Calculated properties

Within TPSS, trigonal Pb₇SiC₄ in P3m1 is found to have a mean density of states in a window of roughly ±0.4 eV centred on EF of 0.317 states/eV per atom.
Within r2SCAN, trigonal BiMnRbCl₆ in P312 (remark: doubtful) is found to have a directional harmonic mean hole mass ⟨1/mh*⟩⁻¹ of 4.541 m_0.
tetragonal Sn₃MgO₄ in I4mm was studied in HSE06+D3(BJ), where its computed electronic band gap equals 1.9 eV.
orthorhombic Pd₅Ni₅Nb₂ in Pmmm was studied in r2SCAN, where its average volume per atom equals 13 Å^3/atom.
rhombohedral Cu₂Rh₇Sr₃ in R-3m was studied in optB88-vdW (remark: doubtful: it includes the strain energy of another functional's geometry), where its ΔHf equals -0.2 eV per atom.
Within r2SCAN, tetragonal Mo₄W₅Ta in P4/mmm (remark: doubtful: two programs disagree under PBEsol) is found to have a real part of the complex refractive index at 589 nm of 3.619, an extinction coefficient at 589 nm of 3.568 and an extinction coefficient at 193 nm of 3.403.
Within r2SCAN, hexagonal ZnCaGe in P6₃/mmc is found to have an average volume per atom of 22 Å^3/atom.
Within SevenNet-0+D3(BJ) (machine-learned potential), triclinic C₂₂H₁₅I₂O₆P in P1 is found to have a bulk elastic modulus of 13 GPa.
orthorhombic PtCr in Pmma was studied in PBEsol+SOC, where its mean density of states in a window of roughly ±0.4 eV centred on EF equals 1.110 states/eV per atom, its largest atomic spin magnetic moment equals 2.264 μB and its highest atom-resolved orbital moment mL in absolute value equals 0.065 μB. In experiments on PtCr (CuAuI type, P4/mmm), the ordered moment is 2.24 μB (for Cr, 300 K, atomically ordered).
Within r2SCAN, hexagonal ZnGdSi in P-6m2 is found to have an average volume per atom of 20 Å^3/atom.
tetragonal ScZn₂LiO₄ in I-42m was studied in PBEsol, where its average volume per atom equals 12 Å^3/atom.
Within r2SCAN+D3(BJ), monoclinic CH₆N₄O₄ in P2₁/c (at 2 GPa) is found to have an average volume per atom of 8 Å^3/atom. Experimentally, CH6N4O4 (P21/c) at ambient pressure has a volume of 9.09 Å³/atom (296 K, diffraction).
rhombohedral PbCdF₆ in R-3 was studied in rev-vdW-DF2, where its electron band mass equals 0.35 m_0.
Within HSE06, monoclinic WCa₂SeO₈ in P2/c is found to have an average volume per atom of 13 Å^3/atom.
Within PBEsol, tetragonal AlPb₂Co₃ in I4/mmm is found to have a ΔHf of 0.3 eV per atom.
triclinic ordered ZnGeP₀.₅As₁.₅ in P1 was studied in r2SCAN, where its average volume per atom equals 22 Å^3/atom.
Within HSE06, tetragonal Fe₃MnHf₄ in P4/mmm is found to have a ΔHf of 0.2 eV per atom.
Within r2SCAN+rVV10, foordite (tin niobate) is found to have an average volume per atom of 13 Å^3/atom. When SnNb2O6 (C2/c) is measured, the volume is 12.87 Å³/atom (diffraction).
Cs2NbBr4I2 in I4/mmm was studied in SOGGA, where its average volume per atom equals 36 Å^3/atom.
Within HSE06+D3(BJ), monoclinic SnV₂PtS₈ in P2/m is found to have an average volume per atom of 18 Å^3/atom.
Within r2SCAN, rhombohedral Hg₇S₂Te₅ in R3m is found to have a ΔHf of -0.2 eV per atom.
hexagonal antimony pentachloride in P6₃/mmc (at 0.5 GPa) was studied in r2SCAN+D3(BJ), where its average volume per atom equals 29 Å^3/atom. As measured, SbCl5 (P63/mmc) at ambient pressure has a volume of 31.50 Å³/atom (diffraction).
Within HSE06, LaGa2 in P6/mmm (-2% uniaxial strain along [1-100]) is found to have an average volume per atom of 24 Å^3/atom. Experiment gives unstrained LaGa2 (P6/mmm) a volume of 23.72 Å³/atom (293 K, diffraction).
Within r2SCAN, orthorhombic MoNb in Cmmm is found to have a theoretical density of 9.408 g cm⁻³, an average nearest-neighbor distance of 2.766 angstrom, an a-axis length of 3.218 angstrom, a lattice parameter b of 4.604 angstrom, a unit cell dimension c of 4.500 angstrom and a minimum distance from Mo to any other atom of 2.766 angstrom.
Within vdW-DF3-opt2, rhombohedral Pd₄Au in R-3m is found to have a mean density of states in a window of roughly ±0.2 eV centred on EF of 1.776 states/eV per atom.
orthorhombic In₆AgZnAu₄Y₄Ca₂ in Imm2 was studied in SevenNet-l3i5 (machine-learned potential), where its ΔHf equals -0.7 eV per atom.
Within mBEEF, monoclinic In₂Se₃S₂ in Cm is found to have a computed direct band gap of 1.453 eV.
As2OS2 in C2/m was studied in r2SCAN+D4 (remark: doubtful: it includes the strain energy of another functional's geometry), where its ΔHf equals -0.5 eV per atom.
trigonal Sn₃SeTe₂ in P-3m1 (on the lattice of Ge3SeTe2) was studied in r2SCAN+rVV10 (remark: doubtful: differences from other cells or methods may come from unequal k-meshes, smearings or other settings), where its bulk elastic modulus equals 90 GPa.
Within HSE06+BSE, rhombohedral COSe in R3m (on the lattice of COS) is found to have an Eb^exc of the direct-exciton ground state of 3.286 eV and an optical gap (lowest bright exciton) of 4.243 eV.
Within r2SCAN, tetragonal SnNb in I4/mmm is found to have an a-axis length of 3.462 angstrom, a unit cell dimension c of 15.07 angstrom, a theoretical density of 7.784 g cm⁻³, an average nearest-neighbor distance of 2.880 angstrom, a shortest Sn–neighbor distance in the first coordination shell of 2.915 angstrom and a largest Sn–ligand distance in the first coordination shell of 3.034 angstrom.
Within PBEsol, tetragonal In₄RhLa₂Ge₂ in I4/mmm is found to have a c33 of 156.9 GPa, a c44 of 37.17 GPa, a Hill-averaged Poisson ratio of 0.266, a speed of sound (longitudinal, polycrystalline) of 4.166 km/s, a polycrystalline transverse sound velocity of 2.352 km/s and an elastic-constant Debye temperature TD of 271.5 K.